First-principles data

We ran HSEsol on GdB6 in Pm-3m and found that its elastic constant C33 is 502 GPa, its elastic constant C44 is 53.7 GPa and its elastic constant C66 is 53.7 GPa. In the lab, it shows a C44 of 42 GPa (single crystal, 200 K, ultrasonic).
We ran r²SCAN+rVV10 on cobalt(II) fluoride in P4_2/mnm, #136 and found that its elastic constant C33 is 215 GPa, its elastic constant C44 is 37.2 GPa and its elastic constant C66 is 95.4 GPa.
We ran r²SCAN0 on rock-salt rubidium chloride and found that its elastic constant C33 is 40.7 GPa, its elastic constant C44 is 4.9 GPa and its elastic constant C66 is 4.9 GPa. In the lab, it shows a C44 of 4.7 GPa (rock salt, single crystal).
We ran AM05 on V2GeC MAX phase and found that its elastic constant C33 is 309 GPa, its elastic constant C44 is 161 GPa and its elastic constant C66 is 94.9 GPa.
When tausonite (strontium titanate) is calculated with PBEsol, the elastic constant C33 is 350 GPa, the elastic constant C44 is 114 GPa and the elastic constant C66 is 114 GPa. In experiments on it, the C44 is 121.5 GPa (cubic, single crystal, 298 K, adiabatic).
When rock-salt ytterbium monoselenide in Fm-3m, #225 is calculated with PBEsol, the elastic constant C33 is 160 GPa, the elastic constant C44 is 30.7 GPa and the elastic constant C66 is 30.7 GPa.
When zinc-blende ZnS in F-43m, #216 is calculated with PBEsol, the elastic constant C33 is 107 GPa, the elastic constant C44 is 48.4 GPa and the elastic constant C66 is 48.4 GPa. In the lab, ZnS (F-43m) shows a C44 of 44.6 GPa (sphalerite, single crystal, 298 K).
We ran RPBE on cubic boron arsenide in F-43m, #216 and found that its elastic constant C33 is 258 GPa, its elastic constant C44 is 140 GPa and its elastic constant C66 is 140 GPa. As measured, BAs (F-43m) has a C44 of 173 GPa (single crystal, 295 K, picosecond interferometry).
We ran revTPSS on cubic Laves phase ZrMo2 and found that its elastic constant C33 is 277 GPa, its elastic constant C44 is 70.5 GPa and its elastic constant C66 is 70.5 GPa.
When strontianite (strontium carbonate) in Pnma, #62 is calculated with HSE06, the elastic constant C33 is 104 GPa, the elastic constant C44 is 35.5 GPa and the elastic constant C66 is 25.3 GPa.
We ran optB86b-vdW on C15 ZrCr2 and found that its elastic constant C33 is 254 GPa, its elastic constant C44 is 56.0 GPa and its elastic constant C66 is 56.0 GPa.
When rutile zinc fluoride is calculated with HSE06, the elastic constant C33 is 199 GPa, the elastic constant C44 is 37.2 GPa and the elastic constant C66 is 81.2 GPa. In experiments on it, the C33 is 192.2 GPa, the C44 is 39.5 GPa and the C66 is 80.7 GPa.
When tetragonal CsPb2Br5 in I4/mcm is calculated with MS2, the elastic constant C33 is 14.2 GPa, the elastic constant C44 is 8.0 GPa and the elastic constant C66 is 15.6 GPa.
When bismuthinite (bismuth sulfide) is calculated with revPBE+D3, the elastic constant C33 is 78.1 GPa, the elastic constant C44 is 39.0 GPa and the elastic constant C66 is 17.9 GPa.
When corundum-type vanadium sesquioxide in R-3c, #167 is calculated with r²SCAN0, the elastic constant C33 is 364 GPa, the elastic constant C44 is 106 GPa and the elastic constant C66 is 105 GPa. Experimentally, it has a C33 of 316 GPa (high-temperature metallic phase, 298 K) and a C44 of 80 GPa (high-temperature metallic phase, 273 K).
We ran BLYP on cubic perovskite strontium germanate and found that its elastic constant C33 is 243 GPa, its elastic constant C44 is 130 GPa and its elastic constant C66 is 130 GPa.
When cubic perovskite potassium niobate is calculated with r²SCAN+rVV10, the elastic constant C33 is 436 GPa, the elastic constant C44 is 102 GPa and the elastic constant C66 is 102 GPa. When KNbO3 (Pm-3m) is measured, the C44 is 90 GPa (cubic perovskite).
We ran MS2 on fluorite-type strontium chloride in Fm-3m, #225 and found that its elastic constant C33 is 75.0 GPa, its elastic constant C44 is 10.0 GPa and its elastic constant C66 is 10.0 GPa. Experiment gives it a C44 of 9.72 GPa.
We ran revPBE+D3 on alpha-boron suboxide and found that its elastic constant C33 is 476 GPa, its elastic constant C44 is 183 GPa and its elastic constant C66 is 233 GPa.
We ran PBE0 on NaCl-type ytterbium monosulfide and found that its elastic constant C33 is 142 GPa, its elastic constant C44 is 36.1 GPa and its elastic constant C66 is 36.1 GPa.
We ran PBE0 on barium hexaboride in Pm-3m, #221 and found that its elastic constant C33 is 409 GPa, its elastic constant C44 is 113 GPa and its elastic constant C66 is 113 GPa.
We ran r2SCAN on CsCl-type LaAg in Pm-3m and found that its elastic constant C33 is 72.8 GPa, its elastic constant C44 is 22.2 GPa and its elastic constant C66 is 22.2 GPa. Measurements on it find a C44 of 20.9 GPa (270 K, elastic constant measurement).
We ran PBE on alpha-hafnium and found that its elastic constant C33 is 195 GPa, its elastic constant C44 is 53.3 GPa and its elastic constant C66 is 55.8 GPa. Experimentally, it has a C33 of 196.9 GPa (single crystal, 300 K), a C44 of 55.7 GPa (hexagonal, single crystal, 293 K) and a C66 of 51.9 GPa (hexagonal, single crystal, 298 K).
When Lu2O3 in Ia-3 is calculated with r²SCANh, the elastic constant C33 is 252 GPa, the elastic constant C44 is 85.2 GPa and the elastic constant C66 is 85.2 GPa.